Calculated properties

Within DFT-HSE06, In2WO6 (I-42m) is found to have a theoretical minimum direct band gap of 3.929 eV.
In experiments on AgAlS2 (I-42d), the band gap is 3.13 eV (single crystal, room-temperature gap). AgAlS2 (R3m) was studied in DFT-r2SCAN, where its theoretical minimum direct band gap equals 2.243 eV.